Simulation summary

| Compound | Space group | System | Method | Remark | Result | expt. |
|---|---|---|---|---|---|---|
| HfZrCoAs | P21/m | - | GGA-PBEsol | without LO-TO splitting | maximum zone-center phonon frequency (no LO-TO splitting) 252 cm⁻¹ | - |
| TaNbAgS4 | P3m1 | two-dimensional crystal, layer count 1 | HSE03+SOC | - | mean density of states in a window of roughly ±0.2 eV centred on E_F 0.318 states/eV per atom | - |
| Np2Se5 | P42/nmc | neutral Se vacancy (4-fold site), 28-atom cell | GGA-PBEsol | - | average outward displacement of the defect's nearest neighbors 0.134 angstrom; maximum change in position of a host atom 0.135 angstrom | - |
| CdHg2SSe2 | Cmc21 | - | HSE06 | - | calculated min. direct gap 0.587 eV | - |
| ordered In0.25Al0.75N | P21 | neutral antisite In on the Al sublattice (site 1 of 3), 32-atom supercell, referenced to the pure elements | vdW-DF-C09 | doubtful: it includes the strain energy of another functional's geometry | E_form 3.49 eV | - |
| Hf3Pd5 | P4/mmm | (110) surface, 9.6 Å thick film | HSE06 | - | mean density of states in a window of roughly ±0.2 eV centred on E_F 0.487 states/eV per atom | - |
| TiAl3 | P63/mmc | neutral Al vacancy, 48-atom cell, Al-rich | PET-MAD-S 1.6 (machine-learned potential) | - | E_form 1.35 eV | - |
| TiCu2Al | Fm-3m | - | r²SCAN | - | mean density of states in a window of roughly ±0.4 eV centred on E_F 0.403 states/eV per atom | - |
| Cd2HgSeTe2 | Cmc21 | - | GGA-PBEsol | - | G_Hill 13.75 GPa; VRH Young's modulus 37.37 GPa; Poisson's ratio (Voigt–Reuss–Hill average) 0.358; longitudinal wave velocity of the polycrystalline aggregate 3.091 km s⁻¹; transverse wave speed c_T in a polycrystalline solid 1.452 km s⁻¹; elastic-constant Debye temperature T_D 152.9 K | - |
| Ta3Al2C | P4132 | F substituting for C, 1 in 4 | GGA-PBEsol | - | calculated energy gap between occupied and unoccupied states 0.000 eV | - |
| BaSbAs | P21/m | (010) surface, 4.3 Å thick film | r²SCAN | - | surface energy per unit area 0.47 J/m2 | - |
| SiSbTe3 | R-3 | - | HSE12s | - | calculated min. direct gap 0.921 eV; directionally averaged hole effective mass (harmonic mean) 0.666 m_e | band gap = 0.6 eV (powder, optical absorption edge) |